Calculated properties

formula  symmetry  system  expt.  method  result
MgGeN2  P3m1  -  MgGeN2 (Pna21): band gap 4.28 eV (film, optical transmittance)  GW (G0W0 from PBE)  calculated band gap 1.34 eV
Hf3Ti3AuAl2  Amm2  -  -  DFT-PBEsol  V/N 18.4 Å3/atom
MgZnCd2F8  No. 71  -  -  HSE06@PBE  calculated lowest direct bandgap 5.973 eV
Ca2RuH6  No. 225  -  -  DFT-PBE  calculated lowest direct bandgap 2.414 eV
Al2TaNbO8  No. 71  -  -  MACE-MPA-0 (machine-learned potential)  ΔEf -2.96 eV/atom
Mo4S7Se  No. 160  -  -  DFT-r2SCAN  electronic density of states near the Fermi level (within about 0.4 eV) 0.586 states/eV per atom
SnPb2S3  No. 71  +4.5% biaxial strain in the (001) plane, other dimensions held  -  PET-MAD-S 1.6 (machine-learned potential)  strain energy Es 38.48 meV per atom; mean in-plane stress (negative in compression) 4.751 GPa
Sb2Te2ClI  No. 156  -  -  PET-OMAD-S+D3(BJ) (machine-learned potential)  lowest Γ-point phonon frequency excluding acoustic modes (imaginary reported as negative) 26.66 cm⁻¹
NiCuAl  No. 107  -  -  DFT-PBEsol  cell length a 2.916 Å; lattice parameter c 8.271 Å; crystallographic density Dx 7.048 g/cm^3; mean nearest-neighbour distance 2.455 Å
NaZnP  No. 129  +3% uniaxial strain along [001]  -  DFT-PBEsol  calculated lowest direct bandgap 0.905 eV
Sb  Pm-3m  -  -  DFT-PBEsol  electronic density of states near the Fermi level (within about 0.2 eV) 0.474 states/eV per atom; average vF 16.02 10⁵ m/s
tantalum monocarbide  No. 187  on the lattice of MoC  unstrained TaC (Fm-3m): Poisson's ratio 0.24 (298 K)  DFT-PBE  elastic constant C13 218.0 GPa; elastic constant C33 982.0 GPa; elastic constant C44 114.0 GPa; Poisson's ratio (Voigt–Reuss–Hill average) 0.314; longitudinal sound velocity vl (polycrystalline) 6.596 km/s; polycrystalline shear wave velocity 3.436 km/s
Ga5AlNAs5  No. 6  -  -  PET-OMat-S (machine-learned potential)  ΔEf -0.29 eV/atom
Li2BaTa2O7  No. 139  -1.5% uniaxial strain along [110]  -  DFT-r2SCAN  directional harmonic mean hole mass ⟨1/mh*⟩⁻¹ 1.397 m₀; strain energy Es 2.339 meV per atom; σ_uniaxial (tensile > 0) -3.983 GPa
HS  No. 225  -  -  rev-vdW-DF2  V/N 9.6 Å3/atom
V4Co2C  Fd-3m  -  -  DFT-PBE  ΔEf -0.30 eV/atom